First-principles data

compound & symmetry & measured & theory & atomic volume [Å³ per atom] \\
\hline
hexagonal HfIrSn & P$\bar{6}$2m & - & PBE & 19.3 \\
SbAsClF7 & P-1 & - & r2SCAN+D4 & 17.1 \\
K2LiBaCl5 & I4/mcm & - & PBE & 26.8 \\
monoclinic FeBr$_2$·2H$_2$O & Cm & - & r2SCAN+U+rVV10 & 15.2 \\
cubic LiBa$_4$Sb$_3$O$_{12}$ & Im$\bar{3}$m & - & PBE & 14.4 \\
BiTeF & P3m1 & - & r2SCAN+D4 & 25.1 \\
monoclinic Rb$_3$KAu$_2$Sb$_2$ & Pm & - & r2SCAN & 37.0 \\
Cd3BeS4 & Pmn21 & - & r2SCAN+rVV10 & 21.8 \\
CsRbO & P4/nmm & - & r2SCAN+rVV10 & 26.1 \\
tetragonal Na$_2$PdH$_4$ & I4/mmm & - & PBE0 & 13.2 \\
B33 HfPt & Cmcm & HfPt (Pm-3m): volume 16.85 Å³/atom (diffraction) & PBE & 19.0 \\
Re3S3I2Cl & P-1 & - & PBE & 33.2 \\
trigonal Zn$_3$CoO$_4$ & P3m1 & - & r2SCAN & 11.8 \\
hexagonal dicobalt arsenide & P$\bar{6}$2m & volume 12.40 Å³/atom (diffraction) & r2SCAN & 12.1 \\
monoclinic ThPt$_2$Sn$_2$ & P2$_1$/m & - & r2SCAN & 22.4 \\
cubic TaNi$_2$Be & Fm$\bar{3}$m & - & PBE & 12.2 \\